Computed values

| compound | symmetry | case | theory | remark | result | measured |
|---|---|---|---|---|---|---|
| trigonal Hf3S2Se2Te2 | P3m1, No. 156 | - | r²SCAN+D3(BJ) | without LO-TO splitting | highest zone-center phonon frequency 294 cm-1 | - |
| tetragonal MgZn2S2Se | I-4m2, No. 119 | - | SOGGA | without LO-TO splitting | highest zone-center phonon frequency 366 cm-1 | - |
| trigonal Pb4CdSnTe6 | P-3m1, No. 164 | - | B1WC | - | computed smallest direct gap 1.181 eV | - |
| hexagonal Ti4AuAsC2 | P-6m2, No. 187 | - | GGA-PBEsol | - | lowest optical phonon at the zone centre (negative if imaginary) 65.66 cm⁻¹; resistivity from phonons at 300 K (in the basal plane) 60.32 μΩ cm; resistivity from phonons at 300 K (along c) 68.97 μΩ cm; electron-phonon coupling constant λ 0.855; electrons' mean free path at 300 K 2.891 nm | - |
| orthorhombic FeMn3B2 | Fmm2, No. 42 | (001) in-plane biaxial strain of -1% | r²SCAN | - | lowest optical phonon at the zone centre (negative if imaginary) 259.5 cm⁻¹ | - |
| tetragonal BePbZn2S4 | I-42m, No. 121 | - | PET-OMat-S (machine-learned potential) | - | formation energy -0.69 eV/atom | - |
| trigonal ordered In0.25Ga0.75P0.5As0.5 | P3m1, No. 156 | at a pressure of 2 GPa | HSE | - | computed band gap 1.44 eV | - |
| monoclinic ordered CuAl0.5Ga0.5SeTe | C2, No. 5 | - | GGA-PBEsol | - | longitudinal speed of sound in a polycrystal 4.259 km/s; transverse speed of sound in a polycrystal 2.237 km/s; elastic Debye temperature 258.1 K | - |
| hexagonal BaPdP | P-6m2, No. 187 | - | AM05 | - | density of states within about 0.2 eV of the Fermi level 0.561 states/eV per atom; mean Fermi velocity 4.782 10⁵ m/s | - |
| cubic MnIrCoGe | F-43m, No. 216 | at a pressure of 6 GPa | WC | - | density of states within about 0.2 eV of the Fermi level 0.268 states/eV per atom; mean Fermi velocity 5.693 10⁵ m/s; spin polarisation near the Fermi level 97.66 %; largest spin moment on one atom 3.234 μB | - |
| scheelite-type PbMoO4 | - | - | PET-OMAD-S (machine-learned potential) | - | volume 14.7 Å³/atom | volume = 14.88 Å³/atom (diffraction) |
| tetragonal ordered Rb1.5K0.5S | P-4m2, No. 115 | - | HSE | - | computed band gap 2.94 eV | - |
| orthorhombic Sr2HfTe4 | Pbam, No. 55 | - | GGA-PBEsol | - | mean lattice thermal conductivity at 300 K 1.042 W/(m K); mean lattice thermal conductivity at 300 K with a single isotope of each element 1.046 W/(m K) | - |
| D03 Fe3Al | - | under biaxial strain of +2% in the (001) plane, other dimensions fixed | r²SCAN | - | mean distance to the nearest neighbour 2.540 Å; shortest distance from Fe to its first shell of neighbours 2.540 Å; longest distance from Fe to its first shell of neighbours 2.540 Å | - |
| orthorhombic Al3BAs2P2 | Fmm2, No. 42 | - | LDA | - | bulk modulus 95 GPa | - |
| monoclinic AgIn2Ga | Cm, No. 8 | in the AgIn2Sn lattice | HSE | - | density of states within about 0.2 eV of the Fermi level 0.397 states/eV per atom; mean Fermi velocity 9.801 10⁵ m/s | - |